At the r2SCAN meta-GGA level, CuSe2 (copper diselenide) (space group #166) shows a cell volume per atom of 21 Å3/atom. Measurements on CuSe2 (Pnnm) find a volume of 19.43 Å³/atom (diffraction). According to r2SCAN meta-GGA, CaZrF6 (calcium hexafluorozirconate) (space group #11) (treated as non-magnetic) has a cell volume per atom of 12 Å3/atom. At the r2SCAN+rVV10 level, Cs4Br9Cl3 (space group Pmn21) shows a cell volume per atom of 36 Å3/atom. According to r2SCAN meta-GGA, LuAlF6 (space group #148) has a cell volume per atom of 14 Å3/atom. At the r2SCAN meta-GGA level, VRhSi (space group #62) shows a cell volume per atom of 14 Å3/atom. At the r2SCAN meta-GGA level, half-Heusler TiIrSb shows a cell volume per atom of 19 Å3/atom. According to r2SCAN meta-GGA, ZnMoO3(TeO3) (space group #146) has a cell volume per atom of 14 Å3/atom. Experiment gives ZnMoO3(TeO3) (P21212) a volume of 13.16 Å³/atom (293 K, diffraction). According to r2SCAN meta-GGA, Na2Ba2TeF4 (space group #65) has a cell volume per atom of 21 Å3/atom. At the r2SCAN meta-GGA level, Rb2HgTe2 (space group #72) shows a cell volume per atom of 42 Å3/atom. According to r2SCAN meta-GGA, NaLi2Sb (space group #25) has a cell volume per atom of 20 Å3/atom. According to r2SCAN meta-GGA, HfMn2B4 (space group #71) has a cell volume per atom of 9 Å3/atom. At the DFT (PBEsol) level, Ra5Cu2As2F6 (space group #166) shows a cell volume per atom of 23 Å3/atom.